Computed values

We ran PBEsol on PbWS2Se2 in No. 10 (on the lattice of SnWS2Se2) and found that its density of states within about 0.2 eV of the Fermi level is 0.367 states/eV per atom.
When Al3As2Sb in No. 44 is calculated with PET-OMAD-S (machine-learned potential) (remark: without LO-TO splitting), the highest zone-center phonon is 346 cm-1.
We ran PBE on Fe2Co3Ni3 in No. 115 and found that its density of states within about 0.2 eV of the Fermi level is 0.729 states/eV per atom, its spin polarisation near the Fermi level is -53.57 % and its largest spin moment on one atom is 2.716 μB.
We ran MACE-MPA-0 (machine-learned potential) on face-centered cubic nickel and found that its longitudinal speed of sound in a polycrystal is 6.195 km/s, its transverse speed of sound in a polycrystal is 3.261 km/s and its elastic Debye temperature is 489.3 K. Experimentally, Ni (Fm-3m) has a longitudinal speed of sound of 6040 m/s (298 K), a transverse speed of sound of 2990 m/s and a Debye temperature of 375 K (fcc, mean value).
We ran optB88-vdW on FeCoPt2 in No. 123 and found that its magnetic moment is 1.34 μB/atom.
When HfSeS in No. 164 is calculated with vdW-DF-C09, the calculated band gap is 0.26 eV.
When CdMgSSe in P3m1 (+0.5% biaxial strain in the (11-20) plane) is calculated with MACE-MPA-0 (machine-learned potential), the volume is 26.8 Å³/atom.
When Si5C4Ge in I-4 (-1% biaxial strain in the (001) plane) is calculated with vdW-DF-cx, the calculated smallest direct gap is 0.908 eV.
When zirconium dioxide in No. 137 (+2% uniaxial strain along [100]) is calculated with rigid-ion Morse (force field) (remark: doubtful: this method may have relaxed the cell to another structure than the given one), the volume is 11.1 Å³/atom. In experiments on unstrained ZrO2 (P42/nmc), the volume is 11.16 Å³/atom (diffraction).
When ScSbSe2Te in No. 160 (-0.8% biaxial strain in the (0001) plane) is calculated with PBE+D3(BJ), the lattice constant a is 3.946 Å, the lattice constant c is 57.98 Å, the density is 5.763 g/cm³, the mean distance to the nearest neighbour is 2.810 Å, the shortest distance from Se to its first shell of neighbours is 2.635 Å and the longest distance from Se to its first shell of neighbours is 2.968 Å.
We ran CHGNet 0.3.0 (machine-learned potential) on oxyvanite (trivanadium pentoxide) (-1% biaxial strain in the (001) plane) and found that its volume is 10.7 Å³/atom. When unstrained V3O5 (C2/c) is measured, the volume is 10.17 Å³/atom (diffraction).
When Cr in Im-3m is calculated with PBE, the density of states within about 0.2 eV of the Fermi level is 0.679 states/eV per atom and the mean Fermi velocity is 5.408 10⁵ m/s.
We ran r2SCAN on ZrWO5 in No. 38 and found that its formation energy is -2.78 eV/atom.
We ran PBE0@PBE on PbHf3O4H6 in No. 225 (at 12 GPa) and found that its calculated band gap is 3.36 eV.
We ran r2SCAN on SrPtSb in No. 187 and found that its volume is 26.9 Å³/atom.
We ran PBE+D3(BJ) on Sn2S3Se in No. 156 (+3% biaxial strain in the (11-20) plane) and found that its lattice constant a is 3.784 Å, its lattice constant c is 12.15 Å, its density is 4.639 g/cm³, its mean distance to the nearest neighbour is 2.609 Å, its shortest distance from Se to its first shell of neighbours is 2.691 Å and its longest distance from Se to its first shell of neighbours is 2.727 Å.